First-principles data

- Fe2Te3O8 in C2/c: PBE+U mean atomic volume 15.8 A^3/atom
- In₂GaAl₂As₅ (indium gallium aluminum arsenide) in R3m, rhombohedral, -1% biaxial strain in the (11-20) plane: PBE+D3(BJ) E_strain 2.010 meV per atom, average in-plane stress (tensile positive) -1.300 GPa
- Sc₂GaN₃ (scandium gallium nitride) in I4/mmm, tetragonal: PET-OMat-S (machine-learned potential) mean atomic volume 11.1 A^3/atom
- SnWS2Se2 in P3m1: PBE+D3(BJ) volumetric mass density 6.985 g/cm3, avg. NN distance r_NN 2.551 angstrom, lattice parameter a 3.422 angstrom, c 12.30 angstrom, average of the 6 shortest interatomic distances from the W site 2.518 angstrom
- bcc tungsten: r²SCAN K_0 320 GPa [lab value: bulk modulus = 310 GPa (soft)]
- InB₆N₇ in Fmm2, orthorhombic: SevenNet-0+D3(BJ) (machine-learned potential) ΔH_f -0.93 eV per atom
- ZnGeCSe in I2₁2₁2₁, orthorhombic, at 20 GPa: PET-OMat-S+D3(BJ) (machine-learned potential) mean atomic volume 14.4 A^3/atom
- chromium silicon telluride (CrSiTe₃), two-dimensional crystal, +2% biaxial strain in its plane: PET-OMat-S (machine-learned potential) E_strain 6.644 meV per atom, avg. in-plane σ_2D (tension > 0) 1.282 N/m
- CsLaFeTaO₆ in F-43m, cubic: PBEsol highest spin magnetic moment among all atomic sites 3.786 Bohr magnetons
- Zn₅HgS₆ (zinc mercury sulfide) in P3m1, trigonal: PET-OMat-S (machine-learned potential) Hill-averaged shear modulus G_H 30.65 GPa, VRH-averaged elastic modulus E 79.43 GPa, elastic constant C11 102.4 GPa, elastic constant C12 45.90 GPa, elastic constant C13 39.62 GPa, elastic constant C33 131.0 GPa
- CuCrOS in Pm, monoclinic: BLYP total magnetic moment per atom 0.00 μB/atom
- Ba₂GaTaO₆ (barium gallium tantalum oxide) in P4/mmm, tetragonal: MACE-MPA-0 (machine-learned potential) ΔH_f -2.82 eV per atom
- Sr₂ScNbO₆ (strontium scandium niobium oxide) in C2/c, monoclinic: PBEsol (remark: doubtful) m_h* (harmonic average over directions) 1.989 mₑ
- β-indium(III) selenide: PBE+D3(BJ) Hill-averaged shear modulus G_H 21.18 GPa, VRH-averaged elastic modulus E 53.91 GPa, elastic constant C11 97.13 GPa, elastic constant C12 35.46 GPa, elastic constant C13 21.92 GPa, elastic constant C33 41.21 GPa
- WPCl, sheet, +4% biaxial strain in its plane: PBEsol (remark: without LO-TO splitting) highest phonon wavenumber at q = 0 (without LO–TO splitting) 374 cm-1
- wurtzite copper(I) chloride in P6₃mc, hexagonal: SevenNet-0 (machine-learned potential) mean atomic volume 19.8 A^3/atom [lab value: volume = 21.25 Å³/atom (diffraction)]
- VCr₂Re₉B₄ (vanadium chromium rhenium boride) in Amm2, orthorhombic: PBE total magnetic moment per atom 0.00 μB/atom
- Al₂ZrO₅ (aluminum zirconium oxide) in Cmcm, orthorhombic: rev-vdW-DF2 calculated bandgap 4.85 eV
- TiNb₃CN₃ in P4/mmm, tetragonal, +1% biaxial strain in the (001) plane: PET-OMat-S (machine-learned potential) E_strain 4.084 meV per atom, average in-plane stress (tensile positive) 5.855 GPa
- TlMnLaMoO₆ in F-43m, cubic: LDA total magnetic moment per atom 0.37 μB/atom
- FePd in Pm-3m: SevenNet-0 (machine-learned potential) (remark: not the ground state) ΔH_f -0.01 eV per atom
- manganese(II) pyrophosphate (Mn₂P₂O₇) in C2/m, monoclinic, started as C2/m: LDA mean atomic volume 11.0 A^3/atom [lab value: volume = 11.45 Å³/atom (diffraction)]
- BaSrRu2O6 in Amm2, +4.5% shear strain between [001] and [010]: PBEsol avg. NN distance r_NN 2.098 angstrom, minimum distance from Ba to its nearest neighbors 2.625 angstrom, longest Ba bond length in the first coordination shell 2.769 angstrom
- Ag6InSi in P4/mmm, +1% biaxial strain in the (001) plane: r²SCAN out-of-plane strain normal to (001) -1.368 %